DFT results

HSE06 run on AsCuLa [P63/mmc] finished: volume = 21.5 Å³ per atom
PBEsol run on Cr2MnMo [R-3m] (remark: doubtful) finished: volume = 12.2 Å³ per atom
MS-PBEl run on Li3N [Pm-3m], -1.5% uniaxial strain along [001] finished: volume = 14.4 Å³ per atom [experiment: unstrained Li3N (P6/mmm): volume 11.36 Å³/atom (diffraction)]
PET-MAD-S 1.6 (machine-learned potential) run on AlBTi2Zr [P4/mmm] finished: energy of formation = -0.39 eV per atom
r2SCAN+SOC run on Zr3NbC4 [Cmmm] finished: calculated band gap = 0.00 eV
r2SCAN run on NbRhNi2 [P4/mmm] finished: energy of formation = -0.37 eV per atom
r2SCAN+rVV10 run on SnTe [Pnma], at 2 GPa (remark: without LO-TO splitting) finished: top optical phonon = 148 cm⁻¹
PBEsol run on Sb3Sc4Se [Pm-3m] finished: Poisson's ratio (Hill average) = 0.265, longitudinal speed of sound in a polycrystal = 4.873 km/s, transverse speed of sound in a polycrystal = 2.754 km/s, elastic Debye temperature = 318.8 K
r2SCAN run on AuCdSr2 [Amm2] finished: resistivity at 300 K = 27.2 μΩ cm
r2SCAN+rVV10 run on C6Si5Sn [Pmm2] finished: mean electron mass = 0.29 electron masses
PBEsol run on HfSiO4 [I41/a], on the lattice of TiSiO4 finished: lowest optical phonon at the zone centre (negative if imaginary) = 163.3 cm⁻¹, mean electronic relative permittivity = 4.326, long-wavelength refractive index (mean over directions) = 2.080, birefringence (extraordinary less ordinary index) = 0.002 [experiment: unstrained HfSiO4 (phase not stated): electronic permittivity 3.8]
DD-PBE0 run on AgBC4P2N2 [Cmm2] finished: calculated smallest direct gap = 5.510 eV